{"formula": "ZnVP2O7(0 1 0) surface", "sg": "P21/c", "case": "outermost layer Zn, subsurface V, from the bulk band edges", "xc": "r²SCAN+U", "CBM depth below vacuum [eV]": 1.95}
{"formula": "Sr3Fe2O5", "sg": "Immm", "case": "(101) surface, ending in half a plane of O over FeO, O and Sr, from the bulk band edges", "xc": "HSE06", "CBM depth below vacuum [eV]": 2.56}
{"formula": "beta-SnSe(1 1 1) surface", "sg": "Cmcm", "case": "outermost layer SnSe, subsurface SnSe, from the bulk band edges", "xc": "HSE06", "CBM depth below vacuum [eV]": 4.17, "observed": "SnSe (orthorhombic (GeS-type, Pnma)): electron affinity = 4.03 eV ((100) face, photoemission plus optical absorption)"}
{"formula": "PrZnSbO(0 0 1) surface", "sg": "P4/nmm", "case": "outermost layer half a plane of Zn, subsurface Sb, from the bulk band edges", "xc": "HSE06", "remark": "4f levels left out", "CBM depth below vacuum [eV]": 3.98}
{"formula": "rock-salt BaSe(1 0 0) surface", "sg": "Fm-3m", "case": "outermost layer BaSe, subsurface BaSe, from the bulk band edges", "xc": "r²SCAN+rVV10", "CBM depth below vacuum [eV]": 2.32, "observed": "BaSe (cubic, Fm-3m): electron affinity = 0.95 eV (298 K)"}
{"formula": "BaHo2PdO5(1 0 1) surface", "sg": "P4/mbm", "case": "outermost layer Ho, subsurface O, from the bulk band edges", "xc": "HSE06", "remark": "4f levels left out", "CBM depth below vacuum [eV]": 1.02}
{"formula": "Nd7S6Cl9", "sg": "P2/c", "case": "(100) surface, ending in half a plane of Cl over Cl and Nd, from the bulk band edges", "xc": "HSE06", "remark": "4f levels left out", "CBM depth below vacuum [eV]": 2.77}
{"formula": "cubic antiperovskite Na3OCl(2 1 0) surface", "case": "outermost layer half a plane of NaCl, subsurface Na2O, from the bulk band edges", "xc": "r²SCAN", "CBM depth below vacuum [eV]": 1.60}
{"formula": "C14H18O12S2Zn(0 2 1) surface", "sg": "P-1", "case": "outermost layer H (out of C2HO3), subsurface H (out of 3 H), O, 3 H, 2 H (out of 3 H), C2O3 (out of C2HO3) and C2HO, from the bulk band edges", "xc": "HSE06", "CBM depth below vacuum [eV]": 2.85}
{"formula": "cubic Pb2MgWO6(1 1 0) surface", "case": "outermost layer 2 O, subsurface Pb2MgWO2, from the bulk band edges", "xc": "r²SCAN", "CBM depth below vacuum [eV]": 3.81}
{"formula": "MnF5(0 2 1) surface", "sg": "P21", "case": "outermost layer F, subsurface F, from the bulk band edges", "xc": "r²SCAN+rVV10", "remark": "The electron affinity lies outside the usual range, so it may be wrong", "CBM depth below vacuum [eV]": 9.14}
{"formula": "wurtz-stannite AgCd2GaS4(1 0 0) surface", "case": "outermost layer AgGaS2, subsurface S, from the bulk band edges", "xc": "HSE06", "CBM depth below vacuum [eV]": 4.40}
{"formula": "ordered Mg0.5Cd0.5Te(1 0 0) surface", "sg": "Pmc21", "case": "outermost layer CdTe, subsurface MgTe, from the bulk band edges", "xc": "r²SCAN+rVV10", "CBM depth below vacuum [eV]": 3.81}
{"formula": "InGa3As4", "sg": "P-43m", "case": "(110) surface, ending in InGaAs2 over Ga2As2, from the bulk band edges", "xc": "HSE06", "CBM depth below vacuum [eV]": 4.18}
{"formula": "RbBF4(1 0 0) surface", "sg": "Pnma", "case": "outermost layer F (out of 3 F), subsurface B, 2 F (out of 3 F) and F, from the bulk band edges", "xc": "HSE06", "CBM depth below vacuum [eV]": 0.95}
{"formula": "SrAl2O4", "sg": "P21", "case": "(001) surface, ending in SrO over SrO, from the bulk band edges", "xc": "HSE06", "CBM depth below vacuum [eV]": 0.58}
{"formula": "Zn2AlO2N(0 1 0) surface", "sg": "Cmc21", "case": "outermost layer AlN, subsurface Zn2O2, from the bulk band edges", "xc": "r²SCAN", "CBM depth below vacuum [eV]": 3.96}
{"formula": "ordered Mg0.5Zn0.5SiAs2(1 0 1) surface", "sg": "I-4", "case": "outermost layer half a plane of As, subsurface Mg, from the bulk band edges", "xc": "r²SCAN", "CBM depth below vacuum [eV]": 3.16}
{"formula": "CrGeSbO6(1 0 0) surface", "sg": "P42nm", "case": "outermost layer 3 O, subsurface CrGeSb, from the bulk band edges", "xc": "HSE06", "CBM depth below vacuum [eV]": 5.22}
{"formula": "MgB9N(10-11) surface", "sg": "R-3m", "case": "outermost layer 3 B, subsurface B, from the bulk band edges", "xc": "HSE06", "CBM depth below vacuum [eV]": 3.09}
{"formula": "KCdGeAs2(1 1 0) surface", "sg": "P-1", "case": "outermost layer Cd, subsurface As, from the bulk band edges", "xc": "HSE06", "CBM depth below vacuum [eV]": 2.68}
{"formula": "In2TeO6(10-10) surface", "sg": "P321", "case": "outermost layer 2 O, subsurface O, from the bulk band edges", "xc": "HSE06", "CBM depth below vacuum [eV]": 6.22}
{"formula": "Na2PdF4(1 0 0) surface", "sg": "P21/c", "case": "outermost layer Na, subsurface 2 F, from the bulk band edges", "xc": "r²SCAN", "CBM depth below vacuum [eV]": 3.22}
{"formula": "Rb2U2O7", "sg": "P21/c", "case": "(010) surface, ending in 2 O over RbUO, from the bulk band edges", "xc": "r²SCAN", "CBM depth below vacuum [eV]": 2.33}
{"formula": "C8H2Mn2O6", "sg": "R-3", "case": "(11-20) surface, ending in MnO over O, from the bulk band edges", "xc": "r²SCAN+rVV10", "CBM depth below vacuum [eV]": 2.91}
{"formula": "Sc2MoO6(1 1 0) surface", "sg": "P42/mnm", "case": "outermost layer O, subsurface 2 O, from the bulk band edges", "xc": "HSE06", "CBM depth below vacuum [eV]": 5.08}
{"formula": "RuIn3(1 0 0) surface", "sg": "P42/mnm", "case": "outermost layer 2 In, subsurface RuIn2, from the bulk band edges", "xc": "r²SCAN", "CBM depth below vacuum [eV]": 4.11}
{"formula": "Sb2Se3(1 0 0) surface", "sg": "C2/m", "case": "outermost layer Se, subsurface Sb, from the bulk band edges", "xc": "HSE06", "CBM depth below vacuum [eV]": 4.47, "observed": "Sb2Se3 (Pnma): electron affinity = 4.15 eV"}
{"formula": "CsSbClF3(1 0 0) surface", "sg": "I-42m", "case": "outermost layer 2 F, subsurface Sb2Cl, half a plane of F, half a plane of F and Cs4Cl2, from the bulk band edges", "xc": "HSE06", "CBM depth below vacuum [eV]": 3.28}
{"formula": "AuInO2(01-12) surface", "sg": "R-3m", "case": "outermost layer O, subsurface AuIn, from the bulk band edges", "xc": "r²SCAN", "CBM depth below vacuum [eV]": 4.89}
{"formula": "Cs2Li3GaO4(0 1 0) surface", "sg": "Ibam", "case": "outermost layer Li, subsurface Cs, from the bulk band edges", "xc": "r²SCAN", "CBM depth below vacuum [eV]": -1.76}
{"formula": "BaCuSeF(1 0 1) surface", "sg": "P4/nmm", "case": "outermost layer Se, subsurface CuF, from the bulk band edges", "xc": "HSE06", "CBM depth below vacuum [eV]": 1.90}